Calculated properties

Q: What does HSE06@PBE give for ZrSnSSe3 (space group P3m1) (-2.4% biaxial strain in the (0001) plane)?
A: The calculated band-gap energy is 1.10 eV.

Q: What does optB88-vdW give for Sn₅C₃ (space group Cm, No. 8)?
A: The calculated band-gap energy is 0.00 eV.

Task: estimate the PBEsol0 result for Sb4Se3Te3 (space group Pm) (-3% uniaxial strain along [100], other dimensions held).
Answer: calculated band-gap energy 1.21 eV
Experimentally, unstrained Sb2Se1.5Te1.5 (alloy) has an optical gap of 0.09 eV (optical properties).

Q: What does r²SCAN+D3(BJ) give for Ga6PAs5 (space group Cm)?
A: The calculated band-gap energy is 1.14 eV.

Task: estimate the DFT-HSE06 result for a 2D slab of ZrNBr (zirconium nitride bromide) (under an in-plane biaxial strain of -2%).
Answer: calculated band-gap energy 2.69 eV

Task: estimate the WC result for a 2D slab of Sn₂TiS₃Se₃ (uniaxial strain of +1% parallel to the shortest primitive vector).
Answer: calculated band-gap energy 0.00 eV

Q: What does B3LYP give for Mg2CdHg2Se5 (space group I-4m2) (on the lattice of Mg2CdHg2S5)?
A: The calculated band-gap energy is 2.06 eV.

Q: What does HSE06@PBE give for spinel Sn3N4 (space group Fd-3m)?
A: The calculated band-gap energy is 1.21 eV.
Measurements on Sn3N4 (Fd-3m) find a band gap of 1.55 eV (γ, spinel).

Task: estimate the DFT-PBE result for antifluorite rubidium sulfide (space group Fm-3m, No. 225).
Answer: calculated band-gap energy 1.94 eV

Q: What does BLYP give for V3B2 (space group P4/mbm) (+1.5% shear strain between [001] and [100])?
A: The calculated band-gap energy is 0.00 eV.
As measured, unstrained V3B2 (P4/mbm) has a band gap of 0 eV (metallic, no gap).

Task: estimate the DFT-HSE06 result for rock-salt RbCl (space group Fm-3m) (-3% biaxial strain in the (001) plane).
Answer: calculated band-gap energy 6.41 eV
Experiment gives unstrained RbCl (rocksalt, Fm-3m) a band gap of 8.2 eV (80 K, direct, Γ15(3/2)-Γ1 interband threshold, optical absorption).

Q: What does LAK give for Y₂C₃ (yttrium sesquicarbide) (space group I-43d, No. 220) ((001) plane strained biaxially by +2.25%)?
A: The calculated band-gap energy is 0.00 eV.
When unstrained Y2C3 (I-43d) is measured, the band gap is 0 eV (a metal, no gap).

Task: estimate the LAK result for GaAlIn₂N₃As (space group Amm2, No. 38) (remark: doubtful: the cell isn't fully relaxed).
Answer: calculated band-gap energy 0.00 eV

Q: What does PBE0 give for alpha-cristobalite silica?
A: The calculated band-gap energy is 8.36 eV.
Experimentally, SiO2 (amorphous) has a band gap of 8.9 eV (approximate).

Task: estimate the DFT-PBE result for CaHfO₃ (calcium hafnate) (space group Pm-3m, No. 221) (cell parameters taken from CaTiO₃).
Answer: calculated band-gap energy 3.90 eV

Task: estimate the HSE06@PBE result for HfZrO₄ (HZO) (space group Pc, No. 7).
Answer: calculated band-gap energy 5.77 eV

Task: estimate the r²SCAN+rVV10 result for SnPBr (space group P3m1, No. 156) (pressure: 1 GPa).
Answer: calculated band-gap energy 0.74 eV

Task: estimate the HSE06@PBE result for wurtzite zinc oxide (cell parameters taken from MgO).
Answer: calculated band-gap energy 2.62 eV
In the lab, unstrained ZnO (adamantine, P63mc) shows a band gap of 3.3 eV (300 K).

Task: estimate the GLLB-SC result for Ge₂SiN₄ (space group Pm, No. 6) (uniaxial strain ∥ [010]: +1%).
Answer: calculated band-gap energy 4.85 eV

Task: estimate the DFT-r2SCAN result for TiZr₃O₆Se₂ (space group Pm, No. 6).
Answer: calculated band-gap energy 1.22 eV

Q: What does HSE06@PBE give for BiF3 (space group Pnma)?
A: The calculated band-gap energy is 5.97 eV.

Q: What does GW (G0W0@PBE) give for GeSi3 (space group P3m1) (+1.2% biaxial strain in the (0001) plane)?
A: The calculated band-gap energy is 0.81 eV.

Task: estimate the DFT-HSE06 result for In5P3Bi2 (space group I-4m2) (on the lattice of In5P3Sb2).
Answer: calculated band-gap energy 0.00 eV

Q: What does DFT-r2SCAN give for LiZrNbAg (space group Pmm2) (+2% biaxial strain in the (100) plane, other dimensions held)?
A: The calculated band-gap energy is 0.00 eV.